HSE06 run on SrPt2AlGe (space group P4/nmm), on the lattice of SrPt2SnGe finished: N(E) within ~0.2 eV of EF = 0.475 states/eV per atom
r2SCAN run on orthorhombic AlTaGe (space group Cmcm), with the lattice vectors of HfAlGe finished: N(E) within ~0.2 eV of EF = 0.294 states/eV per atom
r2SCAN run on tetragonal Tl2AuTi (space group P4/mmm) finished: heat of formation = 0.06 eV/atom
optB86b-vdW run on tetragonal CuCo2W (space group I4/mmm) finished: N(E) within ~0.2 eV of EF = 0.553 states/eV per atom, ⟨vF⟩ = 3.906 10⁵ m/s
r²SCAN+D3(BJ) run on C6H7N3O3 (space group P21/c), +0.8% biaxial strain in the (001) plane finished: length of lattice vector a = 9.099 Å, unit-cell parameter b = 11.31 Å, cell length c = 6.588 Å, density = 1.659 g/cm³, mean nearest-neighbour distance = 1.130 Å, shortest N–X distance (X in the first shell) = 1.028 Å
PBEsol run on UAs (space group Fm-3m) finished: atomic volume = 23.0 Å³/atom; vs experiment: volume = 23.96 Å³/atom (diffraction)
rVV10 run on monoclinic C13H10N4Te5 (space group C2) finished: directionally averaged hole effective mass (harmonic mean) = 1.127 mₑ
PBEsol+DMFT run on monoclinic ReMnB8 (space group P2/m) finished: largest persistent d-electron local moment in the paramagnet = 0.460 μ_B, largest instantaneous d-electron local moment = 1.818 μ_B, m*/m_band = 1.446
HSE06 run on orthorhombic CuSr2PAs (space group Cmc2_1) finished: theoretical bandgap = 0.00 eV
OFR2 run on orthorhombic ZnCs2Cl3F2 (space group Amm2) finished: N(E) within ~0.2 eV of EF = 1.061 states/eV per atom
r2SCAN run on tetragonal AgAu2Sb (space group P4/mmm) finished: N(E) within ~0.2 eV of EF = 0.377 states/eV per atom
revPBE0 run on trigonal Yb2CN2O2 (space group P-3m1) (remark: 4f levels left out) finished: theoretical minimum direct energy gap = 6.223 eV
EAM (force field) run on orthorhombic Ag3Pt5 (space group Amm2), +1% (001) biaxial strain, out-of-plane dimension fixed finished: energy difference ΔE with respect to the unstrained lattice = 4.572 meV/atom, average in-plane normal stress (+ tensile, − compressive) = 4.612 GPa
LDA run on orthorhombic CuAgNiCo (space group Pmm2) (remark: without LO-TO splitting) finished: highest optical phonon frequency at Γ = 280 cm-1
MVS run on tetragonal CdLi5Y4La2 (space group I4/mmm) finished: N(E) within ~0.4 eV of EF = 1.049 states/eV per atom
BEEF-vdW run on rhombohedral In7PAs4Sb2 (space group R3m) finished: GH = 21.75 GPa, Young's modulus (Voigt–Reuss–Hill average) = 55.69 GPa, elastic tensor component C11 = 74.44 GPa, elastic tensor component C12 = 28.03 GPa, elastic tensor component C13 = 23.09 GPa, elastic tensor component C33 = 82.47 GPa
r2SCAN run on Ga6AlN2P5 (space group Cm) finished: directionally averaged hole effective mass (harmonic mean) = 0.273 mₑ
PBEsol run on monoclinic Sc2Fe2CSn2 (space group C2/m), collinear AFM, moments changing sign from one (010) plane to the next finished: N(E) within ~0.4 eV of EF = 0.762 states/eV per atom, highest spin moment of any atom = 0.878 μ_B, ΔE relative to the FM-initialized calculation = 18.23 meV per Fe atom
r2SCAN run on monoclinic In2KTlO2 (space group Cm), at 2 GPa finished: N(E) within ~0.2 eV of EF = 0.079 states/eV per atom
MACE-MPA-0 (machine-learned potential) run on monoclinic Mo2Nb2Ti3 (space group C2/m) finished: GH = 34.31 GPa, Young's modulus (Voigt–Reuss–Hill average) = 95.52 GPa, Poisson's ratio from the Hill-averaged bulk and shear moduli = 0.392, polycrystalline longitudinal sound velocity = 5.143 km/s, polycrystalline transverse sound velocity = 2.168 km/s, Debye temperature from elastic constants = 284.2 K
LDA run on RaAgSCl (space group P4/nmm) finished: theoretical bandgap = 1.15 eV
BEEF-vdW run on MnPtSe4 (space group C2/m) (remark: doubtful: it relaxed to a cell whose proportions differ from the given one's by over 8%) finished: heat of formation = -0.39 eV/atom
PBEsol run on tetragonal CeSF (space group P4/nmm) finished: atomic volume = 17.3 Å³/atom; vs experiment: volume = 18.45 Å³/atom (diffraction)
WC run on tetragonal CdRhSr2N (space group P4/mmm) finished: heat of formation = -0.64 eV/atom